DFT results

1. Cu (Fm-3m): DFT-r2SCAN effective isotropic shear modulus μ 58.1 GPa, isotropic Young's modulus 156 GPa, stiffness matrix element C12 145 GPa, stiffness matrix element C13 145 GPa, stiffness matrix element C44 92.3 GPa, stiffness matrix element C66 92.3 GPa [experimental value: shear modulus = 47 GPa (298 K), Young's modulus = 120 GPa (hard drawn), C12 = 121 GPa (single crystal, 300 K), C44 = 75.1 GPa (A1, single crystal, 298 K, adiabatic), C66 = 75.2 GPa (single crystal)]
2. cubic carbon (Fd-3m), with r2SCAN cell and atomic positions: DD-RSH-CAM calculated band gap E_g 5.57 eV [experimental value: band gap = 5.47 eV (diamond)]
3. triclinic copper tungstate (P-1), with r2SCAN cell and atomic positions: HISS calculated band gap E_g 4.46 eV [experimental value: band gap = 2.3 eV]
4. monoclinic molybdenum dioxide (P2_1/c): HSEsol calculated band gap E_g 0.12 eV
5. trigonal ZrSeS (P3m1): LAK unit-cell parameter a 3.799 angstrom, c-axis lattice parameter 6.224 angstrom
6. ordered scheelite-type bismuth iron molybdate, using the r²SCAN-D3 relaxed structure: DFT-HSE06 (remark: on the structure from r²SCAN+D3) high-frequency dielectric constant ε_∞ 5.18
7. 2H-molybdenum diselenide (P6_3/mmc): PBE+U (remark: of the electrons alone, at long wavelengths) index of refraction 3.75, linear birefringence 2.32 [experimental value: refractive index = 4.83 (2H, at 750 nm, Kramers-Kronig reflectivity), size of the birefringence = 1.44 (layered, uniaxial, at 1550 nm, optically negative, spectroscopic ellipsometry)]
8. orthorhombic lithium metagermanate (Cmc2_1): PBE0 ε_s 6.5 [experimental value: static permittivity = 9.5]
9. zincblende gallium arsenide (F-43m): PET-OMAD, Reuss's bound at 300 K, on a structure that the potential relaxed and DFT didn't bulk modulus K 62 GPa [experimental value: bulk modulus = 75.4 GPa (zincblende)]
10. gamma-Si3N4 (Fd-3m): r²SCANh ΔH_f -1.15 eV per atom [experimental value: formation enthalpy = -776 kJ/mol (powder, oxide melt drop solution calorimetry)]
11. magnetoplumbite-type barium hexaferrite: r²SCAN+rVV10 ΔH_f -1.84 eV per atom
12. BaB6 (Pm-3m): rVV10 stiffness matrix element C33 379 GPa, stiffness matrix element C44 109 GPa, stiffness matrix element C66 109 GPa
13. A15 Nb3Au: DFT-r2SCAN ΔH_f -0.13 eV per atom
14. hexagonal vanadium diboride: DFT-r2SCAN ΔH_f -0.78 eV per atom [experimental value: formation enthalpy = -212.1 kJ/mol (298 K, solute-solvent drop calorimetry)]
15. Mn3Sn (P63/mmc): r²SCAN+rVV10 ΔH_f -0.06 eV per atom
16. Cs2AgBiCl6 double perovskite (Fm-3m): DFT-HSE06 ΔH_f -1.45 eV per atom